## CoPtGeSi in Pm
WC results
calculated E_gap: 0.00 eV

## MgZnHf2O6 in R3
GGA-PBEsol results
calculated E_gap: 4.18 eV

## stishovite (SiO2), uniaxial [110] strain of -2.4%
HSE06@PBE results
calculated E_gap: 7.72 eV
measured: unstrained SiO2 (P42/mnm): optical gap 8.75 eV (single crystal, 290 K, optical absorption threshold)

## Ba3ZrTi2O9 in Pmm2, at 10 GPa
HSEsol results
calculated E_gap: 3.58 eV

## NbPI in P-6m2
r2SCAN+rVV10 results
calculated E_gap: 0.00 eV

## ordered Na0.5Li0.5Si in Imm2, 6 GPa
HSEsol results
calculated E_gap: 0.00 eV

## ordered Si0.25Ge0.75O2 in Immm, biaxially strained by -3% in the (001) plane
LDA results
calculated E_gap: 3.23 eV

## 3R-MoS2, biaxially strained by +1.5% in the (0001) plane
GW (G₀W₀@PBE) results
calculated E_gap: 1.09 eV

## monoclinic Li2SO4, uniaxial strain ∥ [010]: -3%, transverse dimensions constant
HSE06@PBE results
calculated E_gap: 8.06 eV

## K3LaI6 in Fm-3m
HSE06@PBE results
calculated E_gap: 4.03 eV

## Sn2SiGe7C10 in C2, [100], [001] shear strain component = +2.25%
GGA-PBE results
calculated E_gap: 1.29 eV

## Pt2SSe2Te in Pm, biaxially strained by -3.6% in the (100) plane
WC results
calculated E_gap: 0.00 eV

## ordered Al0.25Ga0.75As in P1, Cm chemical order, 42% hetero-pairs
PBE0@PBE results
calculated E_gap: 2.15 eV
measured: Al0.25Ga0.75As (alloy, F-43m): band gap 1.81 eV (film, 300 K, direct, reflectivity)

## KGaF4 in I-4m2
PBEsol+SOC results
calculated E_gap: 5.14 eV

## GeS2 in P42/nmc
GW (G₀W₀@PBE) results
calculated E_gap: 2.24 eV
measured: GeS2 (phase not stated): band gap 3.4 eV

## Y3AlN4 in P3m1, lattice fixed to that of In3AlN4
WC results
calculated E_gap: 2.09 eV

## HfSSe in P2/m
optB88-vdW results
calculated E_gap: 0.55 eV

## ZrSSe in C2/m
LDA results
calculated E_gap: 0.29 eV
measured: ZrSSe (P-3m1): band gap 1.46 eV (single crystal, n-type, approximate)

## rutile VO2 in P42/mnm, -1% biaxial strain in the (001) plane
GGA-PBEsol results
calculated E_gap: 0.00 eV
measured: unstrained VO2 (phase not stated): band gap 0.6 eV (approximate value)

## PbMgSe2 in P-6m2
PBE+D3(BJ) results
calculated E_gap: 0.00 eV

## PrBiTe2Cl2 in P4mm
HSE results
calculated E_gap: 1.83 eV

## PbSiN2 in P3m1, biaxially strained by -1% in the (0001) plane
HSE06@PBE results
calculated E_gap: 1.33 eV

## ordered Ga0.5Al0.5N in P3m1, uniaxial [11-20] strain of +1%
HSE results
calculated E_gap: 4.16 eV

## La2FeGaO6 in R-3
r2SCANh results
remark: not the ground state
calculated E_gap: 2.88 eV